DFT results

Task: estimate the r2SCAN+D3(BJ) result for Br2ClCuLi2 in P3m1, No. 156 (remark: doubtful).
Answer: reciprocal of the direction-averaged inverse hole effective mass 2.422 m_e

Q: What does SCAN give for wurtzite MgTe (+2% biaxial strain in the (11-20) plane)?
A: The volume per atom is 34.3 A^3/atom.
In the lab, unstrained MgTe (P63mc) shows a volume of 32.42 Å³/atom (diffraction).

Q: What does DFT (PBE) give for CNb2Ni2V2 in I-4m2, No. 119?
A: The length of lattice vector a is 8.053 Å and the unit-cell edge length c is 11.24 Å.

Task: estimate the DFT (PBE) result for LaLiO6Sn2 in Fm-3m, No. 225.
Answer: compression modulus 153 GPa

Q: What does DFT (PBE) give for KLiMn2O4 in Pmm2 (remark: doubtful)?
A: The m_e* is 1.76 m_e.

Task: estimate the PET-OMat-S (machine-learned potential) result for tetragonal rutile O2V (remark: doubtful: it relaxed to a cell whose proportions differ from the given one's by over 8%).
Answer: volume per atom 10.3 A^3/atom
Experimentally, it has a volume of 9.77 Å³/atom (diffraction).

Q: What does GW (G0W0@PBE) give for Ga2AlBN4 in P3m1?
A: The calculated E_gap is 3.67 eV.

Q: What does DFT (PBEsol) give for AgCuPdSn in R3m, No. 160?
A: The heat of formation is -0.16 eV atom⁻¹.

Task: estimate the DFT (PBEsol) result for PtAl2 in Fm-3m (on the lattice of PtIn2).
Answer: D(E) averaged from about 0.2 eV below to about 0.2 eV above E_F 0.456 states/eV per atom and average Fermi velocity 9.244 10⁵ m/s

Task: estimate the DFT (PBEsol) result for Ba2LaNbO6 in C2/m, No. 12 (+1.5% biaxial strain in the (010) plane).
Answer: volume per atom 16.1 A^3/atom
Experiment gives unstrained Ba2LaNbO6 (C2/m) a volume of 15.61 Å³/atom (300 K, diffraction).

Task: estimate the MACE-MPA-0+D3(BJ) (machine-learned potential) result for Al2LuO6Y in P-3m1, No. 164.
Answer: volume per atom 11.5 A^3/atom

Task: estimate the GFN1-xTB (tight binding) result for 1T-NbSe2 in P-3m1 (-3% biaxial strain in the (0001) plane, other dimensions held).
Answer: frequency of the lowest Γ-point optical mode (negative values denote imaginary frequencies) 124.5 1/cm

Task: estimate the DFT (r2SCAN) result for NbO2 in C2/m (+1.2% biaxial strain in the (100) plane).
Answer: volume per atom 13.7 A^3/atom
When unstrained NbO2 (I41/a) is measured, the volume is 11.71 Å³/atom (diffraction).

Q: What does HSE06@PBE give for AlAs2Ga2P in C2, No. 5?
A: The calculated minimum direct band gap is 2.062 eV.

Task: estimate the PBE+SOC result for MgCdTe2 in P3m1 (+0.75% biaxial strain in the (0001) plane).
Answer: m_e* 0.11 m_e

Q: What does HSE06@PBE give for ordered W0.5Mo0.5O3 in Pmm2, No. 25 (-1.5% uniaxial strain along [100])?
A: The calculated E_gap is 1.83 eV.

Task: estimate the DFT (PBE) result for CrN3Ta2 in P-6m2, No. 187 (at 4 GPa) (remark: doubtful).
Answer: D(E) averaged from about 0.2 eV below to about 0.2 eV above E_F 0.439 states/eV per atom

Q: What does DFT (PBEsol) give for As2Ga2InSb in P3m1, No. 156?
A: The volume per atom is 26.5 A^3/atom.

Task: estimate the DFT (PBE) result for EuGa4 in I4/mmm (remark: doubtful).
Answer: D(E) averaged from about 0.2 eV below to about 0.2 eV above E_F 0.395 states/eV per atom and spin polarisation of the electronic states near the Fermi level 44.82 %

Q: What does DFT (PBEsol) give for Al2O6PbZr in R32, No. 155 (remark: doubtful: it includes the strain energy of another functional's geometry)?
A: The heat of formation is -2.71 eV atom⁻¹.

Q: What does DFT (r2SCAN) give for cubic BAs in F-43m?
A: The volume per atom is 13.7 A^3/atom.
When it is measured, the volume is 13.63 Å³/atom (diffraction).

Task: estimate the r2SCAN+SOC result for NbO6Sc2Sr in R32, No. 155 (at 4.5 GPa).
Answer: N(E_F) 0.583 states/eV per atom

Q: What does DFT (PBEsol) give for G-phase Ge7Ni16Ti6 (+3.6% biaxial strain in the (110) plane)?
A: The volume per atom is 12.8 A^3/atom.

Task: estimate the DFT (PBEsol) result for ordered Zr0.5Ti0.5N in R-3m, No. 166.
Answer: crystal density 6.562 g/cc, mean nearest-neighbour (NN) spacing 2.171 Å, length of lattice vector a 3.108 Å, unit-cell edge length c 15.16 Å and shortest distance between titanium and a neighbouring atom 2.145 Å